DFT results

Within DFT-LDA, Ge-IV is found to have a lowest zone-centre optic mode frequency (negative when imaginary) of 74.38 cm^-1. Within PW91+U, a sheet of Cu2WS4 (+4% uniaxial strain in its plane, at right angles to a shortest lattice vector) is found to have an E_vac − E_CBM of 4.34 eV. Measurements on CuZn2As2O8 (P-1) find a volume of 12.06 Å³/atom (diffraction). stranskiite (CuZn2As2O8) was studied in GGA-PBEsol, where its volume equals 12.1 A^3/atom. In experiments on unstrained TiH2 (Fm-3m), the band gap is 0 eV (metallic, no gap). Within SCAN, delta-TiH2 in Fm-3m, No. 225 (+1.2% uniaxial deformation along [111]) is found to have a calculated band gap of 0.00 eV. Experimentally, Ni2MnSn (Fm-3m) has a formation enthalpy of -118.8 kJ/mol (298 K, direct reaction calorimetry). full-Heusler Ni2MnSn was studied in GGA-PBE, where its ΔEf equals -0.18 eV per atom. CdMgHg2STe3 in Amm2, No. 38 was studied in PET-OMat-S (machine-learned potential), where its compression modulus equals 36 GPa. ZrNb5N6 in Cmmm, No. 65 (under 3 GPa pressure) was studied in TPSS, where its electronic DOS in a window of about ±0.4 eV centered on the Fermi energy equals 0.436 states/eV per atom. Experimentally, Si3N4 (c (cubic), Fd-3m) has a band gap of 4.8 eV. beta-Si3N4 in P6_3/m, No. 176 (starting from the P63 structure) was studied in GGA-PBEsol, where its calculated direct gap Eg,dir equals 4.380 eV. Within GGA-PBEsol, Mn3Pt in Pm-3m, No. 221 (remark: not the ground state) is found to have a compression modulus of 293 GPa. Sn4S2TeSe in Pm, No. 6 ((001) in-plane biaxial strain of +1.2%) was studied in optB88-vdW, where its hole conductivity effective mass (directional harmonic mean) equals 1.164 m_0. Within PBE+D3(BJ), CdHgZn2S4 in Cm, No. 8 (remark: doubtful: it includes the strain energy of another functional's geometry) is found to have a ΔEf of -0.62 eV per atom. Within GGA-PBEsol, PdNiSi2 in Pmn2_1, No. 31 is found to have a volume of 13.4 A^3/atom. Within PET-MAD-S 1.6 (machine-learned potential), Ga2AlN3 in P3m1 is found to have a volume of 11.1 A^3/atom. Hg2Zn6S7Se in P3m1, No. 156 ((11-20) in-plane biaxial strain of -1%) was studied in GGA-PBE, where its volume equals 21.9 A^3/atom. Within SevenNet-l3i5 (machine-learned potential), ordered CdS0.5Se0.5 in P3m1, No. 156 ((0001) in-plane biaxial strain of +1.5%) is found to have an E_strain of 3.100 meV/atom and an average in-plane stress (tensile positive) of 1.171 GPa. Ge2Si in P3m1, No. 156 was studied in PET-OMAD-S (machine-learned potential), where its volume equals 21.7 A^3/atom. YAlO3 in Cc, No. 9 was studied in MACE-MPA-0 (machine-learned potential) (remark: without LO-TO splitting), where its highest optical phonon frequency at Γ equals 763 cm^-1. Y2TaNbO8 in C222 (+2.4% uniaxial strain along [001]) was studied in GGA-PBE, where its volume equals 15.0 A^3/atom. Within GGA-PBEsol, ordered Ge2.5Si0.5N4 in I-4, No. 82 (remark: doubtful: it includes the strain energy of another functional's geometry) is found to have a ΔEf of -0.26 eV per atom. Within RPBE, ordered Mg0.5Zn0.5O in P-4m2, No. 115 ((100) in-plane biaxial strain of +1.2%) is found to have an E_strain of 1.852 meV/atom and an average in-plane stress (tensile positive) of 2.448 GPa. Within PET-MAD-S 1.6 (machine-learned potential), CaCl2 in Fm-3m, No. 225 is found to have a lowest zone-centre optic mode frequency (negative when imaginary) of 156.8 cm^-1. Within GGA-PBE, ordered Ta0.5Nb0.5N in P4/mmm, No. 123 is found to have a mean Fermi speed of 8.397 10⁵ m/s. ordered MoS0.5Te1.5 in P-3m1, No. 164 was studied in rev-vdW-DF2, where its a-axis length equals 3.439 angstrom, its c-axis length equals 27.29 angstrom, its volumetric mass density equals 7.209 g cm⁻³ and its mean distance to the closest neighbouring atom equals 2.633 angstrom. Cu2SnSiO6 in R3, No. 146 was studied in GGA-PBEsol, where its highest spin magnetic moment among all atomic sites equals 0.655 μB.